{"formula": "MoCo2Zn", "sg": "#225", "xc": "r²SCAN", "theoretical energy gap [eV]": 0.00}
{"formula": "NaBa31Ti7PN32", "sg": "#1", "xc": "r2SCANh", "theoretical energy gap [eV]": 1.84}
{"formula": "SiAsSe", "sg": "#5", "xc": "r2SCAN+rVV10", "theoretical energy gap [eV]": 2.30}
{"formula": "BaHf2SnS6", "sg": "#11", "xc": "HSE", "theoretical energy gap [eV]": 1.52}
{"formula": "Ba3Re2O9", "sg": "#166", "xc": "r²SCAN", "theoretical energy gap [eV]": 0.00}
{"formula": "Heusler Co2HfSn", "sg": "#225", "xc": "r²SCAN", "theoretical energy gap [eV]": 0.00}
{"formula": "Ni2Te3O8", "sg": "#15", "xc": "r2SCAN+U", "theoretical energy gap [eV]": 3.49}
{"formula": "TlVCl3", "sg": "#194", "xc": "r2SCAN+rVV10", "theoretical energy gap [eV]": 2.12}
{"formula": "GdGe39SbTe8Se31", "sg": "#1", "xc": "HSE", "theoretical energy gap [eV]": 1.20}
{"formula": "columbite-type SnO2", "xc": "DD-RSH-CAM with spin-orbit coupling", "theoretical energy gap [eV]": 4.41, "expt.": "SnO2 (Pbcn): band gap 3.74 eV (film, optical transmission)"}
{"formula": "CuPt-ordered Ga0.5Al0.5As", "xc": "HSE", "theoretical energy gap [eV]": 1.69}
{"formula": "ordered MgTe0.25Se0.75", "sg": "#31", "xc": "HSE", "theoretical energy gap [eV]": 2.61}